PBEsol run on cinnabar-type cadmium telluride in P3_121, +1% uniaxial strain parallel to [1-100] finished: volume = 30 Å3/atom [lab value: unstrained CdTe (F-43m): volume 34.01 Å³/atom (diffraction)]
TPSS run on YInAl2N4 in I-4 finished: theoretical band gap = 1.8 eV
MACE-MPA-0 (machine-learned potential) run on IrSn2 in I4/mcm finished: volume = 20 Å3/atom [lab value: IrSn2 (Fm-3m): volume 21.22 Å³/atom (diffraction)]
LDA (VWN) run on Au4Ag2ZnCd in I4/mmm finished: electronic density of states near the Fermi level (within about 0.2 eV) = 0.292 states/eV per atom